First-principles data

GaAlSb2 (P3m1), biaxially strained by -1% in the (11-20) plane / MACE-MPA-0 (machine-learned potential) / lowest optical phonon at the zone centre (negative if imaginary): 49.83 cm⁻¹
21R-SiC (R3m), +4.5% uniaxial strain along [1-100], other dimensions held / DFT-PBE / hole mass (harmonic mean over directions): 0.567 m_e; vs experiment: unstrained SiC (phase not stated): hole mass = 1 m_e (mean value)
WMoS2Se2 (P-6m2) / r2SCAN+D3(BJ)-ATM / bulk modulus: 52 GPa
SiO2 (P213), +1.2% [110] uniaxial strain / non-SCC DFTB (tight binding) / volume: 13.8 Å³/atom; vs experiment: unstrained SiO2 (P213): volume = 15.29 Å³/atom (diffraction)